DFT results

the Fe3CoAlSi3 (10-11) surface in R3 was studied in r²SCAN, where its surface energy equals 2.15 J m⁻².

Within r2SCAN+U, Ge2VO6 in P42/mnm is found to have a bulk modulus of 256 GPa.

Within r²SCAN, the (20-25) surface of Li3Ti3V5Co8Si8 in R3m (no spin) (remark: may be polar) is found to have a surface energy of 2.43 J m⁻².

Within DD-r2SCANH with spin-orbit coupling, ordered Hg0.5Zn0.5Se in I-42d is found to have a calculated VBM–CBM gap of 0.97 eV.

Within HSE06, Al2Te2S in Cc is found to have a calculated minimum direct energy gap of 3.30 eV and a calculated band gap in the presence of spin-orbit coupling of 3.03 eV.

Within r²SCAN, the Tb4Zr2N5 (0001) surface in P3m1 is found to have a surface energy of 1.14 J m⁻².

Within r²SCAN, MnReO5 in I-4 is found to have a formation energy of -1.79 eV atom⁻¹.

BiP5 in R3 was studied in r²SCAN, where its crystal density equals 3.94 g/cm^3 and its E_coh per atom equals 3.17 eV atom⁻¹.

TbLu3Fe4Si8 in Pm was studied in r²SCAN, where its average volume per atom equals 15.7 Å³/atom.

Hf2C in R-3m was studied in r²SCAN, where its bulk modulus equals 141 GPa.

NdSiC6 in P6/mmm was studied in r2SCAN+rVV10, where its average volume per atom equals 11.8 Å³/atom.

Within r2SCAN+rVV10, MgAl2Te4 in Pna21 is found to have a formation energy of -0.68 eV atom⁻¹.

Within r2SCAN+U+rVV10, the CaCuGe2O6 (20-1) surface in C2/c (remark: perhaps lowered by a distortion) is found to have a surface energy of 1.30 J m⁻².

Within RPBE, the MoFeAs2 (101) surface in P21/m (slab: large) is found to have a RPBE adsorption energy of H of -0.14 eV, a RPBE adsorption energy of Cl of -0.60 eV and a hydrogen adsorption energy minus chlorine adsorption energy calculated with the RPBE functional of 0.46 eV.

orthorhombic SmAlO3 was studied in r²SCAN, where its average volume per atom equals 10.4 Å³/atom. In experiments on it, the volume is 10.46 Å³/atom (diffraction).

TaCu3Po4 in P-43m was studied in DD-r2SCANH with spin-orbit coupling, where its E_g^dir − E_g (DD-r2SCANH) equals 0.59 eV.

Within r2SCAN+rVV10, Sc6AsSe5 in C2/m is found to have a bulk modulus of 88 GPa.

Ba2NiScSbO3 in P4/nmm was studied in r2SCAN+rVV10, where its crystal density equals 6.16 g/cm^3, its energy above the convex hull of competing phases equals -16 meV atom⁻¹, its E_coh per atom equals 5.65 eV atom⁻¹ and its density of states at the Fermi energy equals 0.27 per eV per atom.

Within r2SCAN+rVV10, InN in P4/nmm is found to have a crystal density of 7.19 g/cm^3, an E_coh per atom of 3.24 eV atom⁻¹ and a density of states at the Fermi energy of 0.008 per eV per atom. In experiments on InN (P63mc), the cohesive energy is 3.86 eV per atom (heats of formation). In experiments on InN (hexagonal, P63mc), the density is 6.89 g/cm³.

YbHf2N2 in R-3m was studied in r²SCAN, where its formation energy equals -1.55 eV atom⁻¹.

the Sb3AsS4Br4 (201) surface in P1 was studied in r2SCAN+rVV10, where its surface energy equals 0.22 J m⁻².

Within HSE06+D3, Hg2SO3F4 in P21/c is found to have a magnetic moment per atom of 0.00 μB/atom.

Within r²SCAN, Sr2CoN2 in I4/mmm is found to have a max. atomic moment of 2.06 μB, a μ_0M_s of 0.00 T and a min(E_non-FM) − E_FM of -11 meV per magnetic atom.

Within r²SCAN, ordered NiGa0.5Al0.5 in Fm-3m is found to have an average volume per atom of 11.8 Å³/atom.

Within r2SCAN+rVV10, CdGeI4 in P-3m1 is found to have a calculated minimum direct energy gap of 2.48 eV.

TlVO3 in P21/m was studied in r²SCAN, where its ECS flatness equals 1.41 and its Wulff area ratio A_{hkl}/A_total for the dominant form equals 34 %.

Within HSE06, KYHfTiO6 in P21/c is found to have a calculated minimum direct energy gap of 3.18 eV.

B3ON2F in P21 was studied in DD-r2SCANH, where its E_g^dir − E_g (DD-r2SCANH) equals 0.11 eV.

the ZnInAsTe (010) surface in Pmn21 was studied in r2SCAN+rVV10, where its E_vac − E_VBM equals 5.19 eV.

Within HSE06+D3, Li2Ca5(CO3)6·2H2O in Pc is found to have a calculated minimum direct energy gap of 7.06 eV, a crystal density of 2.52 g/cm^3 and an energy above the convex hull of competing phases of 17 meV atom⁻¹.

SrAg2GeS4 in P3221 was studied in HSE06+D3, where its formation energy equals -0.85 eV atom⁻¹.

Li11Mg2Ga5Al6O24 in C2/m was studied in r²SCAN, where its calculated VBM–CBM gap equals 5.69 eV.